DFT results

## rhombohedral CaCuHgF7 [#148]
r²SCAN results
atomic volume: 15.0 Å³/atom

## rhombohedral CuAsCl [#166]
r²SCAN results
atomic volume: 21.5 Å³/atom

## tetragonal TiTaTc [#99]
r²SCAN results
atomic volume: 16.0 Å³/atom

## orthorhombic Hf3Ni2Os3B2 [#65]
r²SCAN results
atomic volume: 13.4 Å³/atom

## hexagonal LuBiF6 [#174]
r²SCAN results
atomic volume: 13.8 Å³/atom

## tetragonal RbBaRuO4 [#129]
r²SCAN results
atomic volume: 15.5 Å³/atom

## monoclinic Pb2HgWO6 [#5]
r²SCAN results
atomic volume: 16.2 Å³/atom

## orthorhombic Rb2PbO3 [#36]
PBE results
atomic volume: 21.4 Å³/atom
experimental value: volume = 20.34 Å³/atom (diffraction)

## hexagonal FeVO3 [#194]
r²SCAN results
atomic volume: 10.4 Å³/atom

## orthorhombic BaCa2Cd4Zn2 [#74]
r²SCAN results
atomic volume: 26.2 Å³/atom

## trigonal Pd2RhSe6 [#162]
r²SCAN results
atomic volume: 20.3 Å³/atom

## monoclinic RbNb3O2N4 [#15]
r²SCAN+rVV10 results
atomic volume: 15.2 Å³/atom